Calculated properties

## Lu$_{2}$SrSe$_{4}$ (Pnma)
r2SCAN+rVV10 results
formation energy from the elements: -2.2 eV atom⁻¹

## Ag$_{2}$F$_{5}$ (P-1)
r²SCAN results
K/μ: 1.87
longitudinal wave velocity: 2.95 km s⁻¹
transverse elastic wave velocity v$_{t}$: 1.65 km s⁻¹
mean acoustic wave velocity: 1.83 km s⁻¹
Debye temp.: 227 K
theoretical minimum κ$_{L}$: 0.60 W/mK

## Sn$_{4}$Au$_{2}$Ba (P4$_{2}$/mnm)
r²SCAN results
volume: 27 Å^3/atom

## Ba2AlRuO6 (R-3m)
HSE06 results
calculated band gap: 2.6 eV

## RuLa$_{5}$Te$_{2}$ (Pbam)
r2SCAN+rVV10 results
DOS(E$_{F}$) (with SOC): 0.66 per eV per atom

## Al$_{5}$Mg (P-6m2)
r²SCAN results
density of states at the Fermi level: 0.34 per eV per atom

## CdMg$_{2}$Se$_{3}$ (Cc)
r2SCAN+rVV10 results
energy offset between the first and second valence bands: 0.00 eV

## PdBa$_{8}$As$_{2}$ (C2/m)
r²SCAN results
net magnetization: 0.1 μB per atom

## tetragonal SnTiO$_{3}$
r²SCAN results
band-gap shift per unit pressure: -58.8 meV/GPa
calculated hydrostatic deformation potential of the gap (dE_g/dlnV): 3.38 eV
K: 57.4 GPa
experimental value: SnTiO3 (R-3): bulk modulus = 23 GPa (synchrotron powder diffraction in a diamond anvil cell to 19 GPa)

## trigonal FrFeCr2O8 (P-3, #147)
r2SCAN+U results
average spin moment m$_{s}$ per Fe site including the moments it induces: 5 μ_B

## InAuScY (F-43m)
r²SCAN results
ħω_p (intraband, unscreened): 3.90 eV
position of the lowest plasmon resonance: 12.07 eV
total solar absorptance of an opaque surface: 49 %
visible light transmission (VLT) through a 10 nm film: 33 %
mean imaginary part of the interband dielectric function from 800 to 2500 nm: 19

## SnSbAs (Imm2)
r2SCAN+rVV10 results
occupied Sb 5p band center relative to the Fermi level: -3.41 eV
As 4s electron count per atom (filled states): 1.7
occupied As 4s band center relative to the Fermi level: -10.91 eV
As 4p electron count per atom (filled states): 3.5
occupied As 4p band center relative to the Fermi level: -3.34 eV